Calculated properties

crystal & symmetry & case & method & remark & result & experimental value \\
\hline
D022 NbPd$_3$ & - & -3% biaxial strain in the (110) plane & PET-OMAD-S (machine-learned potential) & - & volume per atom 14.5 Å³/atom & unstrained NbPd3 (I4/mmm): volume = 15.01 Å³/atom (diffraction) \\
layered perovskite Ca$_3$Ti$_2$O$_7$ & - & at 10 GPa & HSE06 & - & computed bandgap energy 4.15 eV & Ca3Ti2O7 (Cmc21) at ambient pressure: band gap = 3.94 eV (single crystal, 300 K, optical absorption) \\
C$_5$H$_5$ClIN & P2$_1$/m, No. 11 & -1.5% uniaxial strain along [001] & rVV10 & doubtful & harmonic mean of the directional hole effective masses 2.919 m_0 & - \\
cesium potassium thallium chloride (CsK$_2$TlCl$_4$) & P2/m, No. 10 & +0.5% biaxial strain in the (010) plane & PET-OMat-S (machine-learned potential) & - & strain energy 0.136 meV per atom; direction-averaged in-plane stress σ$_{ip}$ (positive for tension) 0.126 GPa & - \\
chromium cobalt gallium sulfide (Cr$_4$CoGaS$_8$) & F$\bar{4}$3m, No. 216 & - & MACE-MPA-0 (machine-learned potential) & - & B$_0$ 60 GPa & - \\
La$_2$NSF & C2/m, No. 12 & - & PET-MAD-S 1.6 (machine-learned potential) & - & ΔH$_f$ -2.78 eV per atom & - \\
La-Ru-Ni-Sn compound La$_3$Ru$_2$NiSn$_3$ & P$\bar{6}$2m, No. 189 & - & MACE-MPA-0 (machine-learned potential) & without LO-TO splitting & highest phonon wavenumber at q = 0 (without LO–TO splitting) 159 cm-1 & - \\
potassium aluminum selenide (KAlSe$_2$) & I4/mcm, No. 140 & -2.4% biaxial strain in the (001) plane & r2SCAN & - & absorption edge at α = 10 μm⁻¹ 4.306 eV; spectral reflectance at 589 nm 15.97 %; RI at 589 nm 2.331; extinction coefficient k at 589 nm 0.000; RI at 193 nm 2.745; extinction coefficient k at 193 nm 2.013 & - \\
C$_{12}$H$_8$N$_2$Se$_4$ & P$\bar{1}$, No. 2 & - & r²SCAN+D3(BJ)-ATM & - & ΔH$_f$ 0.12 eV per atom & - \\
ZrV5 & Cmmm & - & MACE-MPA-0 (machine-learned potential) & without LO-TO splitting & highest phonon wavenumber at q = 0 (without LO–TO splitting) 248 cm-1 & - \\
lithium samarium sulfide (LiSmS$_2$) & R$\bar{3}$m, No. 166 & - & PBEsol+SOC & - & near-Fermi-level density of states (DOS, window half-width ≈ 0.2 eV) 2.046 states/eV per atom; maximum site-projected spin moment 5.095 μB; highest atom-resolved orbital moment m$_L$ in absolute value 1.989 μB & - \\
Cr-Ag compound CrAg$_3$ & I4/mmm, No. 139 & - & mBEEF & - & near-Fermi-level density of states (DOS, window half-width ≈ 0.2 eV) 0.333 states/eV per atom; spin polarization around the Fermi energy 7.36 %; maximum site-projected spin moment 4.072 μB & - \\
Ti-Rh-Au-Sn compound TiRhAuSn & F$\bar{4}$3m, No. 216 & on the lattice of TiRhCuSn & LDA & - & near-Fermi-level density of states (DOS, window half-width ≈ 0.2 eV) 0.702 states/eV per atom; average v$_F$ 3.067 10⁵ m/s & - \\
Sr$_3$B$_2$O$_6$ & R$\bar{3}$c, No. 167 & - & r2SCAN & - & ΔH$_f$ -3.13 eV per atom & - \\
SnZnSe2 & P3m1 & at 4 GPa & r²SCAN+D3(BJ) & - & cell length a 3.916 angstrom; lattice parameter c 14.91 angstrom; density 5.735 g/cm³; mean nearest-neighbor separation 2.513 angstrom; smallest first-neighbour distance of selenium 2.324 angstrom; longest Se–neighbour distance in the first coordination sphere 2.700 angstrom & - \\
niobium carbide (NbC) & Immm, No. 71 & - & PBEsol & doubtful: the cell isn't fully relaxed & ΔH$_f$ -0.64 eV per atom & NbC (cubic, Fm-3m): formation enthalpy = -138.1 kJ/mol (298 K) \\
Co6Ge5Al & Cmmm & - & PBEsol & - & ΔH$_f$ -0.20 eV per atom & - \\
LaLuPBi & R3m, No. 160 & - & MACE-MPA-0 (machine-learned potential) & - & min. optical phonon freq. at Γ (imag. as negative) 88.41 cm-1 & - \\
yttrium palladium zinc silicide (Y$_2$Pd$_3$ZnSi$_4$) & P$\bar{4}$m2, No. 115 & -1% biaxial strain in the (001) plane & r²SCAN+D3(BJ) & doubtful & strain energy 0.295 meV per atom & - \\
Sn$_2$C$_7$Si & Cm, No. 8 & - & PET-OMAD-S (machine-learned potential) & - & volume per atom 10.2 Å³/atom & - \\
B$_4$BiAsSb$_2$ & Amm2, No. 38 & - & G0W0+BSE & - & median optical transition energy 4.705 eV & - \\
hafnium niobium nitride (Hf$_4$NbN$_4$) & I4/m, No. 87 & - & r²SCAN+SOC & - & volume per atom 12.5 Å³/atom & - \\
cobalt iridium silicide (Co$_3$Ir$_2$Si$_5$) & P4/mmm, No. 123 & - & r2SCAN & - & near-Fermi-level density of states (DOS, window half-width ≈ 0.2 eV) 0.309 states/eV per atom; spin polarization around the Fermi energy -12.50 %; maximum site-projected spin moment 0.905 μB & - \\
C$_6$H$_6$IAs & P2$_1$/m, No. 11 & - & HISS & - & computed bandgap energy 3.46 eV & - \\